Computed values

| Formula | Space group | Case | Functional | Remark | Result | measured |
|---|---|---|---|---|---|---|
| BeCdSi2As4 | I-4 | - | HSE06 hybrid DFT | - | calculated least direct gap 1.84 eV | - |
| Ba2SrTeO6 | R-3 | - | r2SCANh | - | calculated least direct gap 5.41 eV; calculated band gap with spin-orbit coupling 5.28 eV; density 6.16 g/cm³; energy above competing phases -46 meV/atom | - |
| Bi2TeS2 | R3m | - | HSE06 hybrid DFT | - | calculated least direct gap 1.15 eV | - |
| BaCuTeF | P4/nmm | spin-unpolarized | HSE06 hybrid DFT | - | calculated least direct gap 2.02 eV; density 6.19 g/cm³ | BaCuTeF (P4/nmm): band gap = 2.3 eV (298 K, bulk) |
| Ba2InSbO6 | Fm-3m | - | r2SCANh | - | calculated least direct gap 2.64 eV; calculated band gap with spin-orbit coupling 2.64 eV; density 7.14 g/cm³; energy above competing phases -78 meV/atom | Ba2InSbO6 (tetragonal): density = 7.33 g/cm³ |
| CsAsTeO6 | P312 | - | HSE06 hybrid DFT | - | calculated least direct gap 5.20 eV; density 4.76 g/cm³; energy above competing phases -48 meV/atom | - |
| Ag2HgO2 | P43212 | - | HSE06 hybrid DFT | - | calculated least direct gap 1.39 eV | - |
| As2Te2Se | R-3m | - | HSE06 hybrid DFT | - | calculated least direct gap 0.94 eV | - |
| SrTi5O11 | P21/c | - | r2SCANh | - | calculated least direct gap 4.03 eV; calculated band gap with spin-orbit coupling 4.03 eV; density 4.25 g/cm³; energy above competing phases 9 meV/atom | - |
| PrAl3(BO3)4 (praseodymium aluminium borate) | R32 | - | HSE06 hybrid DFT | 4f levels left out | calculated least direct gap 7.17 eV | - |
| Na5AgI4 | I4/mmm | - | HSE06 hybrid DFT | - | calculated least direct gap 2.08 eV | - |
| BaMgBiF | P4/nmm | - | HSE06 hybrid DFT | - | calculated least direct gap 1.50 eV | band gap = 0.9 eV (LaOAgS-type (1111) tetragonal, powder, diffuse reflectance) |